formula & space group & case & functional & volume [Å³/atom] & measured \\
\hline
MgRa2Cl6 & Fm-3m, No. 225 & - & r2SCAN+rVV10 & 26.0 & - \\
MnO2 & Pbcn, No. 60 & - & r2SCAN+U & 9.1 & MnO2 (P42/mnm): volume = 9.21 Å³/atom (diffraction) \\
Be2ZrHfB2 & Pmmm, No. 47 & - & r2SCAN & 11.5 & - \\
Th3P4-type La3Se4 & - & - & PBE & 26.9 & volume = 26.56 Å³/atom (diffraction) \\
Os5Ni3 & P-6m2, No. 187 & - & r2SCAN & 12.9 & - \\
GeAs & P6_3/mmc, No. 194 & - & optB86b-vdW & 23.5 & - \\
TcReCl8 & Pc, No. 7 & - & r2SCAN+rVV10 & 23.6 & - \\
V2RuOs & Fm-3m & - & r2SCAN & 13.6 & - \\
ZrB6 & Pm-3m, No. 221 & NM calculation & r2SCAN & 9.4 & - \\
PbCO3 & Cc, No. 9 & - & r2SCAN & 14.2 & PbCO3 (Pnma): volume = 13.50 Å³/atom (diffraction) \\
double perovskite OsBa2NaO6 & - & - & r2SCAN+rVV10 & 14.0 & volume = 14.23 Å³/atom (diffraction) \\
RbBiFe2O5 & P2/c & - & r2SCAN+rVV10 & 14.9 & - \\
Ge2SeS3 & C2, No. 5 & - & r2SCANh & 25.1 & - \\
CrNiF6 & I4/m, No. 87 & - & r2SCAN+U & 13.1 & - \\
Mn4AsBr5 & C2, No. 5 & - & r2SCAN+U+rVV10 & 25.5 & - \\
Sm3Ru & Pnma & - & PBE & 28.4 & - \\
LiAsF6·H2O & Imma & - & r2SCAN+rVV10 & 10.5 & - \\
FeMn5C3 & Cm, No. 8 & - & r2SCAN & 10.2 & - \\
InRhGd & P-62m, No. 189 & - & PBE & 21.9 & volume = 21.29 Å³/atom (diffraction) \\
InSm3N & Pm-3m, No. 221 & - & PBE & 24.3 & volume = 23.64 Å³/atom (diffraction) \\
TaSrO2N & Cc, No. 9 & - & HSE06 & 13.1 & - \\
CuLi7Ge2 & R-3m, No. 166 & - & PBE & 14.7 & - \\
RhRuBaSb2 & P4/nmm, No. 129 & - & r2SCAN & 25.0 & - \\
CaSi3 & I4/mmm, No. 139 & - & r2SCAN & 18.5 & - \\
Al3ZnTh4 & Pm, No. 6 & - & r2SCAN & 26.4 & - \\
RbAlS2O8 & P-3m1, No. 164 & - & r2SCAN & 14.4 & - \\
antiperovskite Sr3SnO & Pm-3m & no spin & r2SCAN & 27.3 & - \\
GaMgSbTe & Pmm2, No. 25 & - & r2SCAN+rVV10 & 30.8 & - \\
MnK2AsF & P4/nmm, No. 129 & - & r2SCAN & 23.5 & - \\
KCN & R3m, No. 160 & - & r2SCAN & 19.3 & - \\
NiMn2ReO6 & P21/c & - & r2SCAN+U & 10.5 & - \\
NiCr & P4/mmm, No. 123 & - & r2SCAN & 11.6 & - \\